{"compound": "NaZr₂PTe₂", "space_group": "No. 166", "method": "TPSS", "N(E) within ~0.2 eV of EF [states/eV per atom]": 0.291}
{"compound": "MgSn₂", "space_group": "No. 189", "system": "lattice parameters set to MgIn₂ values", "method": "r2SCAN meta-GGA", "remark": "doubtful", "N(E) within ~0.2 eV of EF [states/eV per atom]": 0.429}
{"compound": "GaInAs2", "space_group": "R-3m", "method": "r2SCAN meta-GGA", "N(E) within ~0.2 eV of EF [states/eV per atom]": 0.529, "avg. Fermi velocity vF [10⁵ m/s]": 7.715, "direction-averaged Drude plasma frequency [eV]": 7.317, "unscreened plasma energy in the basal plane [eV]": 7.320, "free-carrier plasma energy in the c direction [eV]": 7.310, "direction-averaged resistivity scaling figure of merit (ρ0λ) [10⁻¹⁶ Ω m²]": 8.683}
{"compound": "Mn2CoZn", "space_group": "P4mm", "system": "at 5 GPa", "method": "DFT-LDA", "N(E) within ~0.2 eV of EF [states/eV per atom]": 1.015, "avg. Fermi velocity vF [10⁵ m/s]": 1.522, "spin polarisation near the Fermi level [%]": 41.18, "maximum local spin moment [μB]": 2.859}
{"compound": "Ba2AlAu", "space_group": "P3m1", "system": "on the lattice of Ba2MgAu", "method": "rSCAN", "N(E) within ~0.2 eV of EF [states/eV per atom]": 1.145, "avg. Fermi velocity vF [10⁵ m/s]": 2.662}
{"compound": "Cu₂GeTe₃", "space_group": "No. 44", "system": "(010) plane strained biaxially by +2%", "method": "DFT-LDA", "N(E) within ~0.2 eV of EF [states/eV per atom]": 0.217}
{"compound": "RePd₂", "space_group": "No. 63", "system": "lattice parameters set to ReNi₂ values", "method": "DFT (PBEsol)", "N(E) within ~0.2 eV of EF [states/eV per atom]": 0.561}
{"compound": "InAl₃N₃As", "space_group": "No. 156", "method": "r²SCAN+D3(BJ)", "N(E) within ~0.2 eV of EF [states/eV per atom]": 0.095}
{"compound": "YMoGa", "space_group": "No. 129", "method": "r2SCAN meta-GGA", "N(E) within ~0.2 eV of EF [states/eV per atom]": 0.387, "spin polarisation near the Fermi level [%]": 38.08, "maximum local spin moment [μB]": 0.267}
{"compound": "ZrIr₂SSe₅", "space_group": "No. 8", "method": "SCAN", "N(E) within ~0.2 eV of EF [states/eV per atom]": 0.470}
{"compound": "L12 Fe3Ga", "space_group": "Pm-3m", "system": "+3% shear strain between [001] and [110]", "method": "r²SCAN+SOC", "N(E) within ~0.2 eV of EF [states/eV per atom]": 0.414, "maximum local spin moment [μB]": 2.552, "highest atom-resolved orbital moment mL in absolute value [μB]": 0.048, "experiment": "unstrained Fe3Ga (Fm-3m): ordered moment 2.5 μB (for Fe)"}
{"compound": "HfZrMoPt", "space_group": "P4mm", "method": "HSE06 hybrid DFT", "N(E) within ~0.2 eV of EF [states/eV per atom]": 0.534, "avg. Fermi velocity vF [10⁵ m/s]": 4.744}
{"compound": "TaAgCo4", "space_group": "F-43m", "system": "on the lattice of TaRhCo4", "method": "optB86b-vdW", "N(E) within ~0.2 eV of EF [states/eV per atom]": 1.392, "spin polarisation near the Fermi level [%]": -54.64, "maximum local spin moment [μB]": 0.773}
{"compound": "WMoCuPt", "space_group": "No. 47", "method": "DFT (PBEsol)", "N(E) within ~0.2 eV of EF [states/eV per atom]": 0.762, "avg. Fermi velocity vF [10⁵ m/s]": 4.152, "polycrystalline shear modulus in the Voigt-Reuss-Hill approximation [GPa]": 99.15, "isotropic Young's modulus in the Voigt–Reuss–Hill (VRH) scheme [GPa]": 265.3, "VRH Poisson's ratio": 0.338, "longitudinal wave speed cL in a polycrystal [km/s]": 5.088}
{"compound": "Zr₂AlSiGe", "space_group": "No. 44", "method": "HSE06 hybrid DFT", "N(E) within ~0.2 eV of EF [states/eV per atom]": 0.340, "polycrystalline shear modulus in the Voigt-Reuss-Hill approximation [GPa]": 79.85, "isotropic Young's modulus in the Voigt–Reuss–Hill (VRH) scheme [GPa]": 199.9, "VRH Poisson's ratio": 0.252, "longitudinal wave speed cL in a polycrystal [km/s]": 6.405, "polycrystalline shear wave velocity [km/s]": 3.689}
{"compound": "Ru₇Ir", "space_group": "No. 35", "method": "r2SCAN meta-GGA", "N(E) within ~0.2 eV of EF [states/eV per atom]": 0.753}
{"compound": "VNb₂CN₂", "space_group": "No. 38", "system": "lattice parameters set to TaNb₂CN₂ values", "method": "LAK", "N(E) within ~0.2 eV of EF [states/eV per atom]": 0.567}
{"compound": "ZrHfGe₂Sb₂", "space_group": "No. 99", "system": "lattice parameters set to ZrNbGe₂Sb₂ values", "method": "r2SCAN meta-GGA", "N(E) within ~0.2 eV of EF [states/eV per atom]": 0.307, "direction-averaged Drude plasma frequency [eV]": 4.588, "unscreened plasma energy in the basal plane [eV]": 5.337, "direction-averaged resistivity scaling figure of merit (ρ0λ) [10⁻¹⁶ Ω m²]": 18.17, "basal-plane ρλ [10⁻¹⁶ Ω m²]": 13.50}
{"compound": "LaYGa₂Zn₂", "space_group": "No. 164", "method": "DFT (PBEsol)", "N(E) within ~0.2 eV of EF [states/eV per atom]": 0.548, "polycrystalline shear modulus in the Voigt-Reuss-Hill approximation [GPa]": 53.62, "isotropic Young's modulus in the Voigt–Reuss–Hill (VRH) scheme [GPa]": 130.2, "c11 [GPa]": 164.2, "c12 [GPa]": 38.04, "c13 [GPa]": 48.67}
{"compound": "Zr2N2Te", "space_group": "P63/mmc", "system": "+2% biaxial strain in the (0001) plane, other dimensions held", "method": "MS-PBEl", "N(E) within ~0.2 eV of EF [states/eV per atom]": 0.100, "E_strained − E_unstrained [meV per atom]": 12.34, "mean in-plane stress σ∥ (positive = tensile) [GPa]": 5.992}
{"compound": "Ba₃InO", "space_group": "No. 221", "method": "DFT (PBEsol)", "N(E) within ~0.2 eV of EF [states/eV per atom]": 0.947, "polycrystalline shear modulus in the Voigt-Reuss-Hill approximation [GPa]": 18.54, "isotropic Young's modulus in the Voigt–Reuss–Hill (VRH) scheme [GPa]": 47.60, "c11 [GPa]": 58.10, "c12 [GPa]": 25.98, "c44 [GPa]": 20.41}
{"compound": "SrMgPt₂Sn", "space_group": "No. 119", "method": "HSE06 hybrid DFT", "N(E) within ~0.2 eV of EF [states/eV per atom]": 0.380}
{"compound": "BaAu₂AgZn₂", "space_group": "No. 164", "method": "mBEEF", "N(E) within ~0.2 eV of EF [states/eV per atom]": 0.268}
{"compound": "SrTiNiAs₂", "space_group": "No. 119", "method": "optB86b-vdW", "N(E) within ~0.2 eV of EF [states/eV per atom]": 0.241}
{"compound": "IrPd₃In₄", "space_group": "No. 123", "method": "BLYP", "N(E) within ~0.2 eV of EF [states/eV per atom]": 0.342}
{"compound": "Sc2AgGa3", "space_group": "Pmm2", "system": "at 12 GPa", "method": "HSE06 hybrid DFT", "N(E) within ~0.2 eV of EF [states/eV per atom]": 0.399}
{"compound": "TaPtSe₃Te", "space_group": "No. 8", "system": "under biaxial strain of -3.6% in the (100) plane, other dimensions fixed", "method": "DFT-LDA", "remark": "doubtful: the average over energy may be far from the value at the Fermi level itself, and can even change the other way", "N(E) within ~0.2 eV of EF [states/eV per atom]": 0.556}
{"compound": "Mg6PtAg", "space_group": "I4/mmm", "method": "BLYP", "N(E) within ~0.2 eV of EF [states/eV per atom]": 0.308}
{"compound": "Sc₆O", "space_group": "No. 162", "system": "2 GPa", "method": "optB88-vdW", "N(E) within ~0.2 eV of EF [states/eV per atom]": 1.463}
{"compound": "Ru₄Al₃Ge", "space_group": "No. 123", "method": "PBEsol+SOC", "N(E) within ~0.2 eV of EF [states/eV per atom]": 0.697}
{"compound": "GeTiN₂O", "space_group": "No. 107", "system": "lattice parameters set to HfTiN₂O values", "method": "r²SCAN+rVV10", "N(E) within ~0.2 eV of EF [states/eV per atom]": 0.025}
{"compound": "ScZrN", "space_group": "No. 156", "method": "r²SCAN-L", "N(E) within ~0.2 eV of EF [states/eV per atom]": 0.703, "avg. Fermi velocity vF [10⁵ m/s]": 2.471}